r2SCAN run on AlHg2NaS4 (space group I-42m) finished: calculated E_g (direct) = 1.449 eV
r2SCAN+rVV10+SOC run on CaSrNCl (space group P-3m1) finished: calculated E_g = 2.3 eV
HSE06 run on Sn2ZrS2Se4 (space group C2/m) finished: calculated E_g (direct) = 1.349 eV
PBEsol run on rhombohedral perovskite NbKO3, +0.5% axial strain in the [1-100] direction (remark: doubtful: the cells may differ in a second way, such as a distortion that only some of them made, so their differences needn't come from the stated change) finished: energy difference ΔE with respect to the unstrained lattice = 0.022 meV atom⁻¹, σ_uniaxial (tensile > 0) = 0.253 GPa
PET-MAD-S 1.6 (machine-learned potential) run on Pb3SnTe4 (space group C2/m) (remark: without LO-TO splitting) finished: highest phonon wavenumber at q = 0 (without LO–TO splitting) = 106 cm⁻¹ [lab value: Sn0.25Pb0.75Te (alloy, Fm-3m): highest zone-centre phonon = 35.7 cm⁻¹ (film, 300 K, infrared reflectivity)]
r2SCAN run on TiTa2Ru (space group F-43m), at 9 GPa finished: lowest optical-branch frequency at the BZ center (negative for an imaginary mode) = 177.6 cm⁻¹
WC run on D022 Ni3V finished: DOS within ~0.2 eV of E_F = 0.649 states/eV per atom, mean Fermi velocity ⟨v_F⟩ = 2.773 10⁵ m/s
HSE06 run on TiW3CN3 (space group Amm2) finished: DOS within ~0.2 eV of E_F = 0.227 states/eV per atom